Calculated properties

With DFT-PBEsol, we obtain for ScPb₂PTe₆ (Fm3̄m) a D_calc of 6.777 g/cm3, a ⟨d_NN⟩ of 2.855 Å, a lattice constant a of 10.72 Å and an average distance from the Te site to its 2 nearest neighbors of 2.679 Å.
Calculations on CsNaCd₈Sb₆ (Pmmm) with MACE-MPA-0 (machine-learned potential) yield an E_f of -0.14 eV/atom.
With LAK, we obtain for ZnSnS3 (P3m1) (started as P3m1) a computed direct band gap of 1.350 eV.
With vdW-DF-cx, we obtain for LiSnBi (F4̄3m) an E_f of -0.09 eV/atom.
Measurements on unstrained CuGaS2 (I-42d) find a volume of 18.72 Å³/atom (diffraction). With DFT (LDA), we obtain for CuGaS₂ (P4/mmm) (-0.8% uniaxial strain along [001]) a V/N of 14.8 Å³ per atom.
Calculations on Sr₂TiSnO₆ (P4/mmm) (at 8 GPa) with hybrid DFT (HSE06) yield a computed band-gap energy of 4.65 eV.
With LCBOP (force field), we obtain for cubic diamond (C) (-3% uniaxial strain along [001]) a strain energy of 16.81 meV per atom and a uniaxial stress (tension positive) of -31.31 GPa.
With DFT-PBEsol, we obtain for LuScTa2O8 (P2) a computed band-gap energy of 3.98 eV.
With DFT (r2SCAN), we obtain for CdZn₃S₂Se₂ (R3m) (+1.2% biaxial strain in the (11-20) plane) a strain energy of 2.432 meV per atom and an average in-plane stress (tensile positive) of 1.432 GPa.
With DFT-PBE, we obtain for CoPd3Si8 (R-3m) a V/N of 15.3 Å³ per atom.
Calculations on CuBiPI (R3m) with PET-OMat-S (machine-learned potential) yield a V/N of 27.1 Å³ per atom.
With PET-MAD-S 1.6 (machine-learned potential), we obtain for WMoP₂As₂ (Cm) a lowest zone-center optical phonon frequency (negative if imaginary) of 147.7 cm⁻¹.